* monoclinic KSb5S8 (Pc): PBEsol heat of formation -0.41 eV per atom
* monoclinic LiV3O8 (P2_1/m): LAK volume per atom 11.3 Å3/atom [measured: volume = 11.48 Å³/atom (diffraction)]
* monoclinic Ba(N3)2 (P2_1/m): HSEsol ε_inf 2.95
* perovskite GdMnO3: rVV10 a 6.002 angstrom, unit-cell parameter b 7.431 angstrom, lattice parameter c 5.344 angstrom [measured: a = 5.866, b = 7.431, c = 5.318 Å (diffraction, on the paper's own axes)]
* Er3Al5O12 garnet: PBE0 (remark: 4f levels left out) calculated smallest direct gap 7.22 eV
* cubic EuOs4Sb12 (Im-3): r2SCANh characteristic Debye temperature Θ 297 K [measured: Debye temperature = 304 K (filled skutterudite, single crystal, calorimetric, with separate Einstein mode)]
* cubic BaF2 (Fm-3m): HSE06 bulk modulus 58 GPa [measured: bulk modulus = 57 GPa (cubic, 293 K, polycrystal average from single-crystal data)]
* delta-NbNi3: PBE volume per atom 12.4 Å3/atom [measured: volume = 12.32 Å³/atom (diffraction)]